Within MS-B86bl, BaLaFe2O6 (P4/mmm) is found to have an average DOS within approximately ±0.2 eV of the Fermi level of 0.314 states/eV per atom, a spin polarization near EF of -29.72 % and a largest local spin magnetic moment μ_spin of 3.264 μ_B.
Within r2SCAN+D4, C1 S14 (R-3m, rhombohedral) (at 6 GPa) is found to have an electron effective mass of 0.60 mₑ.
Within PET-OMat-S (machine-learned potential), Cu2 W1 Zn1 (P4/mmm, tetragonal) is found to have a G_Hill of 67.07 GPa, an E_Hill of 175.7 GPa, a C11 of 251.1 GPa, a C12 of 110.5 GPa, a C13 of 124.2 GPa and a C33 of 180.1 GPa.
Sr2ZrPt3Sb4 (P-4m2) (+2.4% biaxial strain in the (001) plane, other dimensions held) was studied in r2SCAN+rVV10, where its calculated band gap equals 0.00 eV.
C2 Cr2 Hf3 N3 (R3m, rhombohedral) was studied in DFT-PBEsol, where its net magnetization equals 0.35 μ_B/atom.
hexagonal dilithium peroxide (started as P63/mmc) was studied in DFT-PBEsol, where its V/N equals 8.0 Å³ per atom. Measurements on it find a volume of 8.47 Å³/atom (diffraction).
Within N12, Hf1 In1 Zr6 (Amm2, orthorhombic) (remark: doubtful: it includes the strain energy of another functional's geometry) is found to have a heat of formation of -0.10 eV atom⁻¹.
Within DFT-r2SCAN, As2 B7 P3 Sb2 (R3m, rhombohedral) is found to have a unit-cell parameter a of 3.412 Å, a lattice parameter c of 58.58 Å, a calculated density of 4.741 g/cm^3 and a mean nearest-neighbor separation of 2.037 Å.
As1 Pb1 Pd5 (P4/mmm, tetragonal) (-2.4% biaxial strain in the (001) plane, other dimensions held) was studied in DFT-r2SCAN (remark: doubtful), where its average DOS within approximately ±0.2 eV of the Fermi level equals 0.373 states/eV per atom and its total energy per atom referenced to zero strain equals 22.02 meV per atom.
Within DFT-r2SCAN, Al1 Ir1 Mg1 Rh1 (F-43m, cubic) (+2% biaxial strain in the (001) plane) is found to have a V/N of 14.2 Å³ per atom.
Within TPSS, Cd1 Pb1 Se4 Zn1 (I-4, tetragonal) is found to have a hole effective mass mh* harmonically averaged over directions of 0.184 mₑ.
Within DFT-PBEsol, Ni4 Zr3 (I4/mmm, tetragonal) is found to have an average DOS within approximately ±0.2 eV of the Fermi level of 0.803 states/eV per atom.